Calculated properties

6H-CSi, Ir_Si (site 2 of 3), 1/24 substitution / HSE12s / calculated largest gap near EF: 1.087 eV / calculated HOMO-LUMO energy gap ΔEHL: 0.038 eV / net spin magnetisation per cell: 1 μ_B / maximum atom-resolved spin moment: 0.370 μ_B; vs lab value: undoped CSi (6H, P63mc): band gap 3.0 eV (300 K, indirect)
α-O8V2Zn3, Ti_V, 1/4 substitution / DFT-HSE06 (remark: doubtful: a hybrid seldom loses a moment, so this one has probably kept a false state from its start) / calculated largest gap near EF: 3.861 eV / calculated HOMO-LUMO energy gap ΔEHL: 0.000 eV / net spin magnetisation per cell: 0.001 μ_B / maximum atom-resolved spin moment: 0.137 μ_B; vs lab value: undoped O8V2Zn3 (Cmce): band gap 2.96 eV (powder, UV-vis absorption edge with integrating sphere)